1. AlScSi2O7 (C2, no. 5), biaxially strained by -1.5% in the (100) plane: DFT (PBE) a-axis lattice constant 6.415 Å, unit-cell edge length b 8.103 Å, unit-cell edge length c 4.565 Å, crystallographic density D_x 3.433 g/cm³, mean nearest-neighbor separation 1.698 Å, shortest Al–neighbor distance in the first coordination shell 1.903 Å
2. Zr3Hf2O10 (R-3m, no. 166), P = 5 GPa: DFT (PBE) a-axis lattice constant 3.582 Å, unit-cell edge length c 43.88 Å, crystallographic density D_x 8.077 g/cm³, mean nearest-neighbor separation 2.186 Å, shortest Zr–neighbor distance in the first coordination shell 2.197 Å, maximum first-shell bond length around zirconium 2.209 Å
3. Ni2Mn3LiO8 (Imm2, no. 44): PBE+U a-axis lattice constant 5.844 Å, unit-cell edge length b 5.906 Å, unit-cell edge length c 8.592 Å
4. NiSi (Pmmn, no. 59): DFT (r2SCAN) a-axis lattice constant 2.991 Å, unit-cell edge length b 3.251 Å, unit-cell edge length c 4.663 Å, crystallographic density D_x 6.358 g/cm³, mean nearest-neighbor separation 2.330 Å, shortest Si–neighbor distance in the first coordination shell 2.330 Å [observed: a = 3.027 Å (powder XRD, on the paper's own axes); NiSi (orthorhombic, Pnma): density = 5.97 g/cm³ (calculated from X-ray lattice constants)]
5. In3As2Sb (P3m1, no. 156): DFT (PBEsol) a-axis lattice constant 4.411 Å, unit-cell edge length c 10.81 Å, crystallographic density D_x 5.617 g/cm³, mean nearest-neighbor separation 2.664 Å, shortest Sb–neighbor distance in the first coordination shell 2.763 Å, maximum first-shell bond length around antimony 2.820 Å
6. NbWO4 (Cmmm): DFT (PBEsol) a-axis lattice constant 6.982 Å, unit-cell edge length b 7.042 Å, unit-cell edge length c 2.765 Å, crystallographic density D_x 8.323 g/cm³, mean nearest-neighbor separation 1.992 Å, shortest W–neighbor distance in the first coordination shell 1.957 Å
7. Cd3Se2Te (P63mc, no. 186): DFT (r2SCAN) a-axis lattice constant 4.441 Å, unit-cell edge length c 21.76 Å, crystallographic density D_x 5.565 g/cm³, mean nearest-neighbor separation 2.687 Å
8. CaCu5-type Co5La (P6/mmm, no. 191), [1-100] axis strained uniaxially by -1%: DFT (PBEsol) a-axis lattice constant 4.897 Å, unit-cell edge length c 3.933 Å, crystallographic density D_x 8.746 g/cm³, mean nearest-neighbor separation 2.487 Å, shortest Co–neighbor distance in the first coordination shell 2.404 Å, maximum first-shell bond length around cobalt 2.477 Å [observed: unstrained Co5La (CaCu5 type, P6/mmm): density = 7.983 g/cm³ (X-ray density); unstrained Co5La (P6/mmm): a = 5.109, c = 3.97 Å (diffraction)]
9. WMoTe4, sheet: DFT (PBEsol) a-axis lattice constant 3.421 Å, unit-cell edge length b 6.265 Å, mean nearest-neighbor separation 2.726 Å, z_max − z_min of the atomic positions 4.142 Å
10. Hf3Se5Te (P3m1): r2SCAN+D3(BJ) a-axis lattice constant 3.776 Å, unit-cell edge length c 18.93 Å, crystallographic density D_x 7.518 g/cm³, mean nearest-neighbor separation 2.685 Å
11. Cu2SnP2Cl2 (Fmm2), -1.2% uniaxial strain along [001]: PBE+D3(BJ) a-axis lattice constant 6.103 Å, unit-cell edge length b 7.923 Å, unit-cell edge length c 11.84 Å, crystallographic density D_x 4.395 g/cm³, mean nearest-neighbor separation 2.333 Å, shortest P–neighbor distance in the first coordination shell 2.128 Å
12. TiMg7 (P-6m2, no. 187), biaxially strained by +1.5% in the (0001) plane: DFT (PBE) a-axis lattice constant 6.451 Å, unit-cell edge length c 4.984 Å, crystallographic density D_x 2.015 g/cm³, mean nearest-neighbor separation 3.097 Å, shortest Ti–neighbor distance in the first coordination shell 3.072 Å, maximum first-shell bond length around titanium 3.226 Å
13. La2RuAlO6 (P4/mmm), at 4 GPa: DFT-LDA a-axis lattice constant 5.397 Å, unit-cell edge length c 3.758 Å, crystallographic density D_x 7.612 g/cm³, mean nearest-neighbor separation 2.018 Å, shortest O–neighbor distance in the first coordination shell 1.838 Å, maximum first-shell bond length around oxygen 1.979 Å
14. tetragonal TiSrO3, [001] axis strained uniaxially by +1.5%: DFT (PBEsol) a-axis lattice constant 5.473 Å, unit-cell edge length c 7.933 Å, crystallographic density D_x 5.130 g/cm³, mean nearest-neighbor separation 2.090 Å, shortest O–neighbor distance in the first coordination shell 1.947 Å, maximum first-shell bond length around oxygen 1.983 Å [observed: unstrained TiSrO3 (I4/mcm): a = 5.511, c = 7.796 Å (diffraction); unstrained TiSrO3 (isometric, Pm-3m): density = 5.13 g/cm³ (single crystal)]
15. Ge4SSeTe2 (Pm, no. 6), biaxially strained by -1% in the (001) plane: rev-vdW-DF2 a-axis lattice constant 4.415 Å, unit-cell edge length b 3.972 Å, unit-cell edge length c 11.45 Å, crystallographic density D_x 5.433 g/cm³, mean nearest-neighbor separation 2.578 Å, shortest Te–neighbor distance in the first coordination shell 2.767 Å
16. ZrHfSe3Te (P3m1, no. 156), biaxially strained by +0.5% in the (0001) plane: r2SCAN+D3(BJ) a-axis lattice constant 3.834 Å, unit-cell edge length c 12.65 Å, crystallographic density D_x 6.540 g/cm³, mean nearest-neighbor separation 2.715 Å, shortest Se–neighbor distance in the first coordination shell 2.655 Å, maximum first-shell bond length around selenium 2.701 Å
17. Ge3Si (R3m, no. 160), biaxially strained by -2.4% in the (11-20) plane: DFT (PBEsol) a-axis lattice constant 3.918 Å, unit-cell edge length c 18.98 Å, crystallographic density D_x 4.768 g/cm³, mean nearest-neighbor separation 2.379 Å, shortest Si–neighbor distance in the first coordination shell 2.365 Å, maximum first-shell bond length around silicon 2.410 Å
18. A15 AuNb3: DFT (r2SCAN) a-axis lattice constant 5.213 Å, crystallographic density D_x 11.15 g/cm³, mean nearest-neighbor separation 2.684 Å, shortest Nb–neighbor distance in the first coordination shell 2.607 Å, maximum first-shell bond length around niobium 3.192 Å [observed: a = 5.203 Å (A15, arc-melted, annealed in vacuum 1 week at 1400 C)]
19. hcp Ni, biaxially strained by -2.4% in the (11-20) plane: DFT (PBEsol) a-axis lattice constant 2.419 Å, unit-cell edge length c 3.918 Å, crystallographic density D_x 9.578 g/cm³, mean nearest-neighbor separation 2.411 Å, shortest Ni–neighbor distance in the first coordination shell 2.411 Å, maximum first-shell bond length around nickel 2.512 Å [observed: unstrained Ni (Fm-3m): density = 8.902 g/cm³ (99.95% pure); unstrained Ni (α, hcp, P63/mmc): a = 2.495, c = 4.088 Å (298 K)]
20. Ti2CaBaO6 (P4/mmm, no. 123), biaxially strained by +4.5% in the (110) plane: DFT (r2SCAN) a-axis lattice constant 3.972 Å, unit-cell edge length c 8.201 Å, crystallographic density D_x 4.749 g/cm³, mean nearest-neighbor separation 2.139 Å, shortest O–neighbor distance in the first coordination shell 1.964 Å, maximum first-shell bond length around oxygen 2.137 Å
21. HfOS (P213): DFT (PBEsol) a-axis lattice constant 5.653 Å, crystallographic density D_x 8.330 g/cm³, mean nearest-neighbor separation 2.236 Å [observed: a = 5.682 Å (single crystal, X-ray diffraction)]
22. SnFe3Si (R3m, no. 160), biaxially strained by -1% in the (0001) plane: DFT (PBE) a-axis lattice constant 5.074 Å, unit-cell edge length c 19.07 Å, crystallographic density D_x 7.363 g/cm³, mean nearest-neighbor separation 2.469 Å, shortest Si–neighbor distance in the first coordination shell 2.453 Å, maximum first-shell bond length around silicon 2.544 Å
23. LiGaSiO4 (I212121), at 3 GPa: DFT (r2SCAN) a-axis lattice constant 6.728 Å, unit-cell edge length b 6.410 Å, unit-cell edge length c 6.692 Å, crystallographic density D_x 3.883 g/cm³, mean nearest-neighbor separation 1.702 Å, mean bond length between the Li site and its 4 nearest neighbours 1.903 Å
24. SbAs (R3m): DFT (PBEsol) a-axis lattice constant 4.057 Å, unit-cell edge length c 10.57 Å, crystallographic density D_x 6.501 g/cm³, mean nearest-neighbor separation 2.737 Å [observed: a = 4.066, c = 10.889 Å (single crystal, 295 K, single-crystal X-ray diffraction); SbAs (allemontite, R-3m): density = 6 g/cm³]